First-principles data

compound  symmetry  system  method  remark  result  experiment
In4GaAlP6  Cm, #8  -  DFT (LDA)  -  energy of formation -0.3 eV/atom  -
HfZrTi2Cr8  P3m1, #156  same cell size and shape as HfZrTi2W8  DFT-PBEsol  doubtful  density of states within about 0.4 eV of the Fermi level 1.268 states/eV per atom; spin polarisation near the Fermi level 1.62 %; largest spin moment on one atom 1.811 μB  -
TlCu2Br3  Cmcm  -  DFT (r2SCAN)  -  theoretical smallest direct gap 2.211 eV  -
InN  -  (0001)-plane biaxial strain: +1.5%  DFT-PBE  -  volume 16 Å³/atom  unstrained InN (P63mc): volume 15.39 Å³/atom (diffraction)
monoclinic InGaO3  -  -  SevenNet-0 (machine-learned potential)  -  volume 13 Å³/atom  InGaO3 (P63/mmc): volume 11.42 Å³/atom (diffraction)
WMoS2Se2  Pm, #6  -  GFN1-xTB (tight binding)  without LO-TO splitting  top optical phonon 397 cm-1  -
CdAl7  P4/mmm, #123  -  DFT (r2SCAN)  -  volume 17 Å³/atom  -
CsLiMoS4  F-43m, #216  -  SCAN  -  hole mass (harmonic mean over directions) 1.248 m_e  -